Simulation summary

## Ge$_{4}$As$_{2}$Te$_{7}$ [R3m, rhombohedral]
r2SCAN+rVV10 results
volume: 27.4 Å³ per atom

## Ba$_{3}$CdTi$_{4}$O$_{12}$ [Im$\bar{3}$m, cubic]
HSE06 results
volume: 12.2 Å³ per atom

## Li6Zn2In4Ga8Se12S5 [P-3m1]
r2SCAN+rVV10 results
volume: 22.9 Å³ per atom

## beta-iron tetraphosphide [C2/c, monoclinic]
r²SCAN results
volume: 14.5 Å³ per atom
observed: volume 14.55 Å³/atom (diffraction)

## WMn$_{3}$B$_{4}$ [Pm, monoclinic]
r²SCAN results
volume: 9.1 Å³ per atom

## Li$_{3}$Lu$_{3}$Te$_{2}$O$_{12}$ [Ia$\bar{3}$d, cubic]
HSE06 results
volume: 11.2 Å³ per atom

## Fe$_{2}$CoPt [P4/mmm, tetragonal]
r²SCAN results
volume: 12.7 Å³ per atom

## Li2H [Pbcn]
r2SCAN+rVV10 results
volume: 11.7 Å³ per atom